DFT results

Cu4Ag4Ge (No. 139) / DFT-PBEsol / B0: 129 GPa
β-InSe (P63/mmc), +1% uniaxial strain along [1-100] / DFT (LDA) / computed E_gap: 0.24 eV [experiment: InSe (P63/mmc): band gap = 1.34 eV (as the energy of the lowest free exciton, at 17 K, by optical absorption, on a single crystal)]
TaS2 (No. 166) / rVV10+SOC / DOS near EF (about ±0.2 eV): 0.568 states/eV per atom
Xe (No. 194) / vdW-DF3-opt1 / lowest Γ-point phonon frequency excluding acoustic modes (imaginary reported as negative): 23.55 cm⁻¹
Ru3PtAl4 (No. 47) / hybrid DFT (HSE06) / DOS near EF (about ±0.2 eV): 0.234 states/eV per atom
VNbO5 (No. 129) / BEEF-vdW (remark: without LO-TO splitting) / highest optical phonon frequency at Γ: 998 cm⁻¹
PdCo2Sn4 (No. 166) / DFT-PBEsol / elastic tensor component C33: 188.9 GPa / elastic tensor component C44: 76.12 GPa / polycrystalline Poisson's ratio ν (Hill average): 0.316 / longitudinal wave velocity of the polycrystalline aggregate: 4.587 km/s / aggregate shear-wave velocity VS: 2.379 km/s / Debye characteristic temperature from elastic data: 299.8 K
NbPd2Al (No. 123), at a pressure of 6 GPa / MACE-MPA-0 (machine-learned potential) / cell volume per atom: 14.7 Å3/atom
SrMgZnAl (No. 216), at a pressure of 1.5 GPa / HISS+SOC / cell volume per atom: 22.8 Å3/atom
AgInAt4 (No. 82) / DFT (r2SCAN) / lowest Γ-point phonon frequency excluding acoustic modes (imaginary reported as negative): 20.93 cm⁻¹
FeNi7 (Fm-3m), on the lattice of FePd7 / MACE-MPA-0 (machine-learned potential) / lowest Γ-point phonon frequency excluding acoustic modes (imaginary reported as negative): 38.79 cm⁻¹
BaSn2 (P63/mmc) / MACE-MPA-0 (machine-learned potential) / cell volume per atom: 36.0 Å3/atom [experiment: BaSn2 (P-3m1): volume = 34.65 Å³/atom (293 K, diffraction)]
Ca2RuIrGaSi (No. 25) / hybrid DFT (HSE06) / DOS near EF (about ±0.2 eV): 0.177 states/eV per atom / isotropic shear modulus μ (Hill approximation): 48.11 GPa / Young's modulus (Voigt–Reuss–Hill average): 115.7 GPa / polycrystalline Poisson's ratio ν (Hill average): 0.202 / longitudinal wave velocity of the polycrystalline aggregate: 4.538 km/s / aggregate shear-wave velocity VS: 2.773 km/s
Ta3As (No. 223) / DFT-PBEsol / B0: 206 GPa
Al2CS (P-4m2), at 1.5 GPa / GW (G0W0 from r2SCAN) / computed min. direct gap: 2.475 eV
Mg2Ge2PBiAs2 (No. 5) / DFT-PBEsol / formation energy per atom: -0.15 eV per atom
Cs2Sr2BiAs (No. 99) / mTASK (remark: doubtful) / me*: 0.81 m_e
ScRhCuMg (No. 216) / DFT (LDA) / DOS near EF (about ±0.2 eV): 0.625 states/eV per atom / average Fermi velocity: 4.938 10⁵ m/s
Be2SSe (No. 122) / DFT-PBEsol / B0: 88 GPa
PbMg4Te2SSe2 (No. 8) / DFT (r2SCAN) / cell volume per atom: 24.2 Å3/atom
TaWMoN3 (No. 146) / hybrid DFT (HSE06) / formation energy per atom: -0.53 eV per atom
Zn3Cd (No. 221) / DFT-PBEsol (remark: doubtful) / average Fermi velocity: 13.05 10⁵ m/s
τ-MnAl / hybrid DFT (HSE06) (remark: doubtful) / cell volume per atom: 15.2 Å3/atom
TaWMo2As4 (No. 38) / DFT (r2SCAN) / cell volume per atom: 16.4 Å3/atom
W6PbGe2P3 (No. 35) / hybrid DFT (HSE06) / DOS near EF (about ±0.4 eV): 0.365 states/eV per atom / highest Γ-point phonon frequency of the simulation cell: 408.1 cm⁻¹
Ra2YMoO6 (Fm-3m) / PET-MAD-S 1.6 (machine-learned potential) (remark: without LO-TO splitting) / highest optical phonon frequency at Γ: 657 cm⁻¹
rocksaline MgMoN2, (11-20)-plane biaxial strain: +2.4% / DFT (r2SCAN) / lowest Γ-point phonon frequency excluding acoustic modes (imaginary reported as negative): 109.6 cm⁻¹ / average lattice thermal conductivity at 300 K: 39.25 W m⁻¹ K⁻¹ / basal-plane (⊥ c) lattice thermal conductivity at T = 300 K: 48.59 W m⁻¹ K⁻¹ / lattice thermal conductivity κL along c at 300 K: 20.57 W m⁻¹ K⁻¹ / mean phonon thermal conductivity κph at 300 K, excluding phonon-isotope scattering: 45.30 W m⁻¹ K⁻¹
Ba2GaNbO6 (No. 225) / MS1 / computed E_gap: 3.70 eV
In4NAs2Bi (P3m1) / DFT (r2SCAN) / mass density: 6.376 g cm⁻³ / mean nearest-neighbour (NN) spacing: 2.508 angstrom / lattice parameter a: 4.180 angstrom / c-axis lattice parameter: 14.32 angstrom / ⟨d⟩ from the Bi site to its 4 NNs: 2.891 angstrom
SrMg3La2 (No. 123) / PBEsol+SOC (remark: doubtful: it includes the strain energy of another functional's geometry) / formation energy per atom: -0.07 eV per atom
Zr2BS (No. 194) / hybrid DFT (HSE06) (remark: doubtful: it includes the strain energy of another functional's geometry) / formation energy per atom: -1.38 eV per atom
WNi3 (No. 194) / DFT (r2SCAN) / electrical resistivity at 300 K: 39.8 μΩ·cm